Within DFT-HSE06, anhydrous copper nitroprusside (C5CuFeN6O) (ε_biax = +2.4% in the (001) plane) (remark: doubtful: two programs disagree under PBEsol) is found to have a smallest first-neighbour distance of nitrogen of 1.112 Å.
Within DFT-HSE06, As3In5NSb (space group R3m, No. 160) (under 1 GPa pressure) is found to have a computed energy band gap of 0.00 eV.
Within MS-B86bl, ordered Sr0.5Ca0.5O (space group P4/mmm, No. 123) is found to have a formation energy per atom of -2.69 eV/atom.
Co5Ga (space group Cmmm) was studied in MACE-MPA-0 (machine-learned potential), where its G_Hill equals 79.22 GPa, its isotropic Young's modulus in the Voigt–Reuss–Hill (VRH) scheme equals 206.8 GPa, its Hill-averaged Poisson ratio equals 0.305, its longitudinal acoustic velocity (polycrystalline average) equals 5.657 km s⁻¹, its polycrystalline shear wave velocity equals 2.994 km s⁻¹ and its Debye temperature ΘD from the average sound velocity equals 442.6 K.
CaO (space group P63/mmc) was studied in DFT-r2SCAN, where its bulk modulus equals 113 GPa. As measured, CaO (Fm-3m) has a bulk modulus of 111.2 GPa (powder).
Within DFT-PBEsol, AlBiLaO6Ru (space group R3, No. 146) (under 6 GPa pressure) (remark: without LO-TO splitting) is found to have a highest-frequency Γ mode without LO–TO splitting of 739 cm^-1.
Ga2CS (space group I-42d) was studied in DFT-PBEsol, where its Debye temperature ΘD from the average sound velocity equals 488.4 K.
Within OFR2, 4H-CSi (space group P6_3mc, No. 186) (ε_biax = +1.5% in the (10-10) plane) is found to have an atomic volume of 10.7 Å3/atom. As measured, unstrained CSi (R3m) has a volume of 10.35 Å³/atom (diffraction).
Within DFT-PBEsol, Sc4BSe3 (space group Cmmm) is found to have an intrinsic resistivity at 300 K of 24.0 μΩ·cm.
Co2Ge2Sr (space group Fmmm, No. 69) was studied in DFT-r2SCAN, where its atomic volume equals 17.5 Å3/atom.
BrHTl (space group Immm, No. 71) was studied in DFT-r2SCAN, where its hole eff. mass (directional harmonic avg.) equals 0.657 m_e.
Within DFT-PBEsol, CsNbRb2S4 (space group I-42m, No. 121) is found to have a computed energy band gap of 2.49 eV.